First-principles data

We ran PBE+D3 on AlInN$_{2}$ (P3m1, #156) (+3.6% shear strain between [1-100] and [0001]) and found that its electron effective mass m* is 0.12 m0.
We ran MACE-MPA-0 (machine-learned potential) on Tl$_{2}$ClI (R$\bar{3}$m, #166) (on the lattice of K2ClI) and found that its min. optical phonon freq. at Γ (imag. as negative) is 28.21 cm-1.
When NbAg$_{2}$KS$_{4}$ (I$\bar{4}$2m, #121) is calculated with SCAN, the computed energy band gap is 1.1 eV.
When ZrHfCN (R3m, #160) (-0.75% biaxial strain in the (0001) plane) is calculated with PBEsol, the computed energy band gap is 0.0 eV.
We ran PBE+D3(BJ) on In$_{2}$CdSiO$_{4}$ (P$\bar{3}$m1, #164) and found that its calculated density is 6.180 g/cm³, its average nearest-neighbor distance is 2.017 Å, its unit-cell parameter a is 2.989 Å, its c lattice constant is 15.08 Å and its average distance from the Si site to its 6 nearest neighbors is 1.919 Å.
We ran SCAN on Pb$_{3}$GeSn$_{2}$ (Imm2, #44) and found that its near-Fermi-level density of states (DOS, window half-width ≈ 0.2 eV) is 0.197 states/eV per atom.
We ran SevenNet-l3i5 (machine-learned potential) on B2 RuNb and found that its volume per atom is 16 Å3/atom. In the lab, RuNb (Pm-3m) shows a volume of 16.14 Å³/atom (diffraction).
We ran PBEsol on YScBN3 (P3m1) and found that its calculated density is 5.056 g/cm³, its average nearest-neighbor distance is 2.128 Å, its unit-cell parameter a is 3.117 Å, its c lattice constant is 7.286 Å and its average distance from the B site to its 6 nearest neighbors is 2.023 Å.
When Cu2AgF4 (Cmmm) is calculated with r2SCAN, the near-Fermi-level density of states (DOS, window half-width ≈ 0.2 eV) is 0.427 states/eV per atom, the electron spin polarization in an energy window around E$_{F}$ is -100 % and the max. atomic spin moment m$_{s}$ is 0.430 Bohr magnetons.
We ran PBEsol on TaPb$_{2}$ScO$_{6}$ (Amm2, #38) (+1% uniaxial strain along [001], other dimensions held) (remark: without LO-TO splitting) and found that its highest phonon wavenumber at q = 0 (without LO–TO splitting) is 738 cm-1. Measurements on unstrained TaPb2ScO6 (Fm-3m) find a highest zone-centre phonon of 830 cm⁻¹ (Raman scattering).
When Ti$_{2}$HfZrO$_{8}$ (P$\bar{1}$, #2) is calculated with PBE, the direction-averaged hole mass m$_{h}$ (harmonic mean) is 2.846 m0.
We ran PBEsol on TlCaBr$_{3}$ (thallium calcium bromide) (Pm$\bar{3}$m, #221) (on the lattice of CsCaBr3) and found that its computed smallest valence-to-conduction band gap at the same k-point is 3.592 eV.
We ran PBE+D3(BJ) on Zn$_{4}$CdMgO$_{6}$ (Cm, #8) (-2.4% uniaxial strain along [010]) and found that its direction-averaged hole mass m$_{h}$ (harmonic mean) is 0.460 m0.
We ran PBE on MoHfLi$_{2}$O$_{6}$ (R3, #146) and found that its direction-averaged hole mass m$_{h}$ (harmonic mean) is 1.991 m0.
We ran PBE on NbHfC$_{2}$ (P$\bar{6}$m2, #187) and found that its E$_{form}$ is -0.6 eV atom⁻¹.
We ran PBEsol on BiScSr$_{2}$O$_{6}$ (P4/mmm, #123) (on the lattice of Sr2ScNbO6) (remark: doubtful) and found that its computed smallest valence-to-conduction band gap at the same k-point is 0.209 eV.
We ran PBEsol on a 2D form of NiPO3 (in the TiPO3 lattice) and found that its total magnetic moment per atom is 0.4 μB per atom.
When Ti$_{3}$ZrO$_{8}$ (C222, #21) (+2.4% shear strain between [100] and [010]) is calculated with PBEsol (remark: doubtful: the cells may differ in a second way, such as a distortion that only some of them made, so their differences needn't come from the stated change), the direction-averaged hole mass m$_{h}$ (harmonic mean) is 2.569 m0.
We ran MACE-MPA-0 (machine-learned potential) on Ge$_{2}$In$_{2}$O$_{5}$ (P$\bar{3}$m1, #164) (remark: doubtful: it includes the strain energy of another functional's geometry) and found that its E$_{form}$ is -1.2 eV atom⁻¹.
When Au$_{4}$Co$_{9}$Eu (I4/mcm, #140) is calculated with PBE+U, the max. atomic spin moment m$_{s}$ is 6.740 Bohr magnetons.
We ran PBE on a sheet of CuTe2Cl and found that its E$_{vac}$ − E$_{CBM}$ is 4.2 eV.
When SnHf$_{2}$GeO$_{8}$ (Immm, #71) (-2.4% uniaxial strain along [100]) is calculated with PBEsol, the ε$_{s}$ is 19.
We ran r2SCAN on alpha-elemental tin (Fd$\bar{3}$m, #227) (+1.5% biaxial strain in the (001) plane) and found that its calculated density is 5.481 g/cm³, its average nearest-neighbor distance is 2.859 Å, its shortest Sn–neighbor distance in the first coordination shell is 2.859 Å, its largest Sn–ligand distance in the first coordination shell is 2.859 Å and its lattice strain Δd/d$_{0}$ of the (001) planes is -1.418 %. As measured, unstrained Sn (grey, diamond, Fd-3m) has a density of 5.75 g/cm³ (298 K).
We ran rSCAN on C (R-3) (at 2.5 GPa) and found that its computed smallest valence-to-conduction band gap at the same k-point is 4.900 eV. In the lab, C (diamond, Fd-3m) at ambient pressure shows a smallest direct gap of 7.02 eV (single crystal, 295 K, type IIb, optical).
When PrNi2B2C (I4/mmm) is calculated with r2SCAN, the total magnetic moment per atom is 0.4 μB per atom.
When IrMoTi2Si4 (Pm) is calculated with revPBE (remark: doubtful: the average over energy may be far from the value at the Fermi level itself, and can even change the other way), the near-Fermi-level density of states (DOS, window half-width ≈ 0.2 eV) is 0.543 states/eV per atom.
When GaIn$_{4}$As$_{2}$Sb$_{3}$ (R3m, #160) (+1% biaxial strain in the (001) plane) is calculated with PET-OMat-S (machine-learned potential), the volume per atom is 33 Å3/atom.
When PtMnCsF$_{5}$ (Imma, #74) is calculated with r2SCAN, the total magnetic moment per atom is 0.0 μB per atom.
When AuAgLa (P$\bar{6}$m2, #187) is calculated with PBE, the volume per atom is 25 Å3/atom.
We ran PBEsol on InBSb$_{2}$ (R3m, #160) and found that its unit-cell parameter a is 4.080 Å, its c lattice constant is 21.28 Å, its calculated density is 5.993 g/cm³ and its average nearest-neighbor distance is 2.426 Å.
We ran PBE on Ru$_{2}$GeSi (P2$_{1}$, #4) (-0.75% uniaxial strain along [010]) and found that its volume per atom is 14 Å3/atom.
We ran PBE on KScSn2O6 (Pmm2) and found that its computed energy band gap is 1.4 eV.